Calculations on monoclinic C₂H₉N₄O₄P (Cc, no. 9) with r²SCAN+rVV10 yield an E_f of -0.8 eV/atom.
Calculations on orthorhombic Ga₄AlP₂As₃ (Imm2, no. 44) with PBEsol yield a harmonic mean of the directional hole effective masses of 0.168 m_e, a Voigt–Reuss–Hill shear modulus of 45.67 GPa, a Hill Young's modulus EH of 114.1 GPa, a Poisson's ratio (Voigt–Reuss–Hill average) of 0.249 and an empirically estimated Vickers hardness of 6.897 GPa.
With r2SCAN, we obtain for orthorhombic Ca₂SnO₄ (Pbam, no. 55) ((100) biaxial strain, ε = +3%) a cell volume per atom of 14 A^3/atom. Experiment gives unstrained Ca2SnO4 (Pbam) a volume of 13.02 Å³/atom (diffraction).
Calculations on MoRuAl (P-6m2) with MACE-MPA-0 (machine-learned potential) yield a cell volume per atom of 15 A^3/atom.
With GFN1-xTB (tight binding), we obtain for cubic Al₄As₃N (Pm-3m, no. 221) a cell volume per atom of 15 A^3/atom.
With MS-B86bl, we obtain for tetragonal Pt₃Ni (P4/mmm, no. 123) (uniaxially strained by +1.6% along [001]) a total magnetic moment per atom of 0.5 Bohr magnetons per atom.
Calculations on Rb2CoF4 (I4/mmm) (spins ferromagnetic) with PBEsol yield a total magnetic moment per atom of 0.4 Bohr magnetons per atom.
With PET-MAD-S 1.6 (machine-learned potential), we obtain for orthorhombic Hf₃ZrC₃N (Amm2, no. 38) a B0 of 219 GPa.
Calculations on triclinic C₇H₉NO₂S (P1, no. 1) (at 3 GPa) with SevenNet-0+D3(BJ) (machine-learned potential) yield a cell volume per atom of 8 A^3/atom. In the lab, C7H9NO2S (P1) at ambient pressure shows a volume of 10.14 Å³/atom (295 K, diffraction).
With PBEsol, we obtain for Rh5GaAs (P4/mmm) (on the lattice of Pt5GaAs) a N(E) within ~0.2 eV of EF of 1.213 states/eV per atom.
With PBEsol, we obtain for orthorhombic Co₂NiPtAl₄ (Pmm2, no. 25) a cell volume per atom of 12 A^3/atom.
With HSE06, we obtain for hexagonal CdZnSSe (P6₃mc, no. 186) ((10-10) biaxial strain, ε = +1%) a cell volume per atom of 25 A^3/atom.
With AM05, we obtain for cubic FeZn₆ (Fm-3m, no. 225) (non-spin-polarized) (remark: doubtful: it includes the strain energy of another functional's geometry) an energy relative to the ferromagnetically initialized state of 42.19 meV per Fe atom.
With rVV10, we obtain for C13H10N4Se5 (C2) a harmonic mean of the directional hole effective masses of 1.117 m_e.
With CHGNet 0.3.0 (machine-learned potential), we obtain for CoRh3Bi4P4 (P1) (-1% biaxial strain in the (100) plane) a strain energy of 0.870 meV per atom and an average in-plane normal stress (+ tensile, − compressive) of -0.695 GPa.
With optPBE-vdW, we obtain for monoclinic Ga₄NP₂Sb (Pm, no. 6) (remark: doubtful: it includes the strain energy of another functional's geometry) an E_f of -0.1 eV/atom.